With LC-ωPBE, we obtain for MgGa2Se4 (I-42m) (using the MgAl2Se4 cell parameters) a calculated band-gap energy of 6.8 eV. In the lab, unstrained MgGa2Se4 (defect chalcopyrite-like, tetragonal, I-4) shows a band gap of 2.96 eV (powder, 300 K, UV-Vis-NIR diffuse reflectance).

With evGW0@PBEsol, we obtain for HgGaBr4 (P-1) (P = 4.5 GPa) a calculated band-gap energy of 4.0 eV.

Calculations on zinc-blende BeS (F-43m) (+2% biaxial strain in the (110) plane, other dimensions held) with WC yield a calculated band-gap energy of 2.9 eV. In the lab, unstrained BeS (F-43m) shows a band gap of 5.5 eV.

With DD-RSH-CAM, we obtain for Rb3K3Hg3Te2Se (Imm2) a calculated band-gap energy of 2.8 eV.

With DFT (LDA), we obtain for CaCuAs (P4/nmm) a calculated band-gap energy of 0.0 eV.

Calculations on MgCd3SeTe3 (R3m) (+3.6% shear strain between [11-20] and [0001]) with PBE0 yield a calculated band-gap energy of 2.3 eV.

Calculations on Ba2TiTaO6 (Fm-3m) with DFT-HSE06 yield a calculated band-gap energy of 0.0 eV.

Calculations on BaSr5Se2Te4 (C2/m) with DFT-r2SCAN yield a calculated band-gap energy of 2.1 eV.

Calculations on Ca4P2IBr (P2/m) with DFT-HSE06 yield a calculated band-gap energy of 2.4 eV.

With r²SCAN+D3(BJ)-ATM, we obtain for CaAlAsO (P63mc) a calculated band-gap energy of 2.5 eV.

With HSEsol, we obtain for Hf3N4 (R-3m) a calculated band-gap energy of 1.9 eV. Experiment gives Hf3N4 (cubic Th3P4 type, I-43d) a band gap of 1.8 eV (nearly direct; spectroscopy combined with theory, soft X-ray spectroscopy).

With HLE17, we obtain for AlB4N5 (I-4m2) (-2.25% biaxial strain in the (001) plane, other dimensions held) a calculated band-gap energy of 4.3 eV.

Calculations on Ti2SSe3 (Pm) (ε_[100] = +1.5%, uniaxial) with HSE06+D3(BJ) yield a calculated band-gap energy of 0.0 eV.

With TASK, we obtain for α-Sn (Fd-3m) a calculated band-gap energy of 0.0 eV. Experiment gives it a band gap of 0 eV (at an unstated temperature).

With GLLB-SC, we obtain for AgBiSTe (R3m) a calculated band-gap energy of 1.0 eV.

Calculations on zinc-blende AlP (F-43m) with WC yield a calculated band-gap energy of 1.5 eV. Experiment gives it a band gap of 2.45 eV (zincblende, 298 K, indirect).